Computed values

Fe<sub>6</sub>Ge<sub>4</sub>LiSn<sub>2</sub> (space group P6/mmm) was studied in r2SCAN meta-GGA, where its formation energy per atom equals -0.04 eV atom⁻¹.

Within r2SCAN meta-GGA, B<sub>2</sub>C<sub>8</sub>Hf<sub>4</sub>Nb<sub>5</sub> (space group R-3m) is found to have a formation energy per atom of -0.87 eV atom⁻¹.

Within r2SCAN meta-GGA, Nb5Ga3 (space group I4/mcm) is found to have a formation energy per atom of -0.41 eV atom⁻¹. In experiments on it, the formation enthalpy is -212 kJ/mol, or -0.275 eV per atom (give or take 0.018, by direct synthesis calorimetry).

Within r2SCAN meta-GGA, CuKSe (space group P-6m2) is found to have a formation energy per atom of -0.81 eV atom⁻¹.